{"formula": "O6Pb2SnZr", "sg": "I4/m", "case": "external pressure of 16 GPa", "xc": "HSE06@PBE", "calculated lowest direct bandgap [eV]": 3.362}
{"formula": "GeO6S2", "sg": "P21/c", "case": "fixed GeSe2O6 cell", "xc": "DFT (PBEsol)", "calculated lowest direct bandgap [eV]": 2.523}
{"formula": "Al2GaN6Sc3", "sg": "Cm", "case": "applied [100]–[001] shear of +2.25%", "xc": "DFT (PBE)", "calculated lowest direct bandgap [eV]": 2.846}
{"formula": "Mg3ZnO4", "sg": "R-3m", "xc": "HSE03", "calculated lowest direct bandgap [eV]": 4.959}
{"formula": "GeSSe", "case": "two-dimensional structure, fixed SnSSe cell", "xc": "DFT (PBE)", "calculated lowest direct bandgap [eV]": 0.810}
{"formula": "GeO4Sn3", "sg": "Cm", "xc": "DFT-LDA", "calculated lowest direct bandgap [eV]": 1.660}
{"formula": "Ca2O6SnTi", "sg": "Pmm2", "xc": "HSE06 hybrid DFT", "calculated lowest direct bandgap [eV]": 4.909}
{"formula": "cubic perovskite rubidium zinc fluoride", "xc": "PBE+D3", "calculated lowest direct bandgap [eV]": 4.817}
{"formula": "Al3AsSb2", "sg": "Imm2", "case": "(001) in-plane biaxial strain of +0.8%", "xc": "DFT (PBE)", "calculated lowest direct bandgap [eV]": 1.158}
{"formula": "MgO4Sn3", "sg": "P4mm", "xc": "DFT-LDA", "calculated lowest direct bandgap [eV]": 1.114}
{"formula": "CuS3Ta", "sg": "Pnma", "case": "(001) in-plane biaxial strain of +2.4%", "xc": "rSCAN", "calculated lowest direct bandgap [eV]": 0.712, "experiment": "unstrained CuS3Ta (Pnma): band gap 1.24 eV (photoluminescence)"}
{"formula": "CdO2Sn", "sg": "P4mm", "case": "fixed SnZnO2 cell", "xc": "HSE06@PBE", "calculated lowest direct bandgap [eV]": 1.520}